Computed values

At the PET-OMAD-S (machine-learned potential) level, θ-TaN in P-6m2 shows a C44 of 184.1 GPa.
According to HSE06@PBE, an isolated sheet of lead sulfate has an ionization potential of 8.20 eV.
At the PBE+D3 level, La6ZnSnC2 in P4/mmm, no. 123 shows a formation energy per atom of -0.23 eV atom⁻¹.
Experimentally, TaSi2 (P6422) has a shear modulus of 151 GPa (295 K, resonant ultrasound spectroscopy), a Young's modulus of 359 GPa (295 K, resonant ultrasound spectroscopy), a C11 of 375.3 GPa (resonant ultrasound spectroscopy), a C12 of 78.4 GPa (resonant ultrasound spectroscopy) and a C13 of 90.1 GPa (resonant ultrasound spectroscopy). At the DFT (r2SCAN) level, C40 TaSi2 in P6422 shows a N(E) within ~0.2 eV of EF of 0.329 states/eV per atom, a G_Hill of 157.0 GPa, a polycrystalline Young's modulus (Hill) of 371.8 GPa, a C11 of 384.3 GPa, a C12 of 75.21 GPa and a C13 of 92.18 GPa.
At the PBE+D3(BJ) level, Cs2Pb2Cl3I3 in P-4m2, no. 115 (at 3 GPa) shows a mean atomic volume of 39.3 Å3/atom.
At the rev-vdW-DF2 level, HfTiTa2Si4 in Pmm2, no. 25 (remark: doubtful: the cell isn't fully relaxed) shows a mean atomic volume of 16.3 Å3/atom.
According to DFT-PBE, Ca4PBiO in I4mm, no. 107 (+1% biaxial strain in the (100) plane) has a mean atomic volume of 25.1 Å3/atom.
At the rigid-ion Morse (force field) level, cubic perovskite barium titanate (-3% biaxial strain in the (001) plane) shows a lowest optical-branch frequency at the BZ center (negative for an imaginary mode) of 191.0 cm-1.
At the DFT-PBE level, ZrTi6N7 in R-3m (at 10 GPa) shows a dilatation ΔV/V of -3.400 %.
According to DFT-PBEsol, B2 iron monoaluminide (-1% uniaxial strain along [001]) has a magnetic moment of 0.35 μB/atom.
According to WC, sinoite (disilicon dinitride oxide) (+2% biaxial strain in the (100) plane) has an electron band mass of 0.51 m0.
According to DFT-PBEsol, LaNi2P2 in I4/mmm, no. 139 has a N(E) within ~0.2 eV of EF of 0.365 states/eV per atom.
At the DFT-PBEsol level, B5P2As2Sb in I-4m2 (remark: doubtful: the gap is so narrow that the bands may be inverted) shows a hole effective mass (harmonic mean over directions) of 0.260 m0.
According to SCAN, TiNb3O8 in Immm, no. 71 (at 8 GPa) has a N(E) within ~0.4 eV of EF of 0.329 states/eV per atom.
According to DFT-PBEsol, Ba2Hg3As2O2 in I4/mmm, no. 139 has a crystal density of 9.110 g/cc, an average nearest-neighbor distance ⟨dNN⟩ of 2.618 Å, an a of 4.491 Å, a lattice parameter c of 19.13 Å and an avg. NN distance at the Hg site (4 neighbors) of 2.613 Å.
At the MACE-MPA-0 (machine-learned potential) level, CrFe2B3 in Amm2, no. 38 shows a mean atomic volume of 8.0 Å3/atom.
At the DFT-PBEsol level, stannite Cu2MnSnS4 in I-42m shows a formation energy per atom of -0.41 eV atom⁻¹.
At the DFT-PBEsol level, gallium tantalate in I41/amd, no. 141 (remark: without LO-TO splitting) shows a highest Γ-point phonon frequency of 923 cm-1.
According to vdW-DF2, CdI2-type magnesium iodide (+2.4% biaxial strain in the (0001) plane, other dimensions held) has a hole effective mass (harmonic mean over directions) of 0.638 m0, an E(ε) − E(0) of 7.753 meV atom⁻¹ and an avg. in-plane stress (+ = tension) of 1.406 GPa.
According to DFT-PBEsol, CuSbF4 in Cmmm, no. 65 (at 8 GPa) has an a of 6.687 Å, a lattice parameter c of 3.706 Å, a crystal density of 5.412 g/cc, an average nearest-neighbor distance ⟨dNN⟩ of 2.030 Å, a largest Cu–ligand distance in the first coordination shell of 2.230 Å and a dilatation ΔV/V of -9.330 %.
At the DFT-PBE level, Zn2SnGeO6 in R3 (+1.5% biaxial strain in the (0001) plane) shows a mean atomic volume of 11.4 Å3/atom.
At the DFT-PBEsol level, LaTaCoAu in Amm2, no. 38 shows a crystal density of 11.84 g/cc, an a of 3.551 Å, a b-axis length of 3.298 Å, a lattice parameter c of 13.79 Å and an avg. NN distance at the Ta site (7 neighbors) of 2.691 Å.
In experiments on ZrSiO4 (I41/amd), the volume is 10.99 Å³/atom (diffraction). At the DFT-PBE level, zirconium silicate in P-4m2, no. 115 shows a mean atomic volume of 10.6 Å3/atom.
At the SevenNet-0+D3(BJ) (machine-learned potential) level, AlIn3O6 in R3 shows a C44 of 62.73 GPa, a Poisson's ratio from the Hill-averaged bulk and shear moduli of 0.324, a polycrystalline longitudinal sound velocity of 6.208 km/s, a S-wave velocity of the polycrystalline material of 3.170 km/s and a ΘD (elastic) of 464.6 K.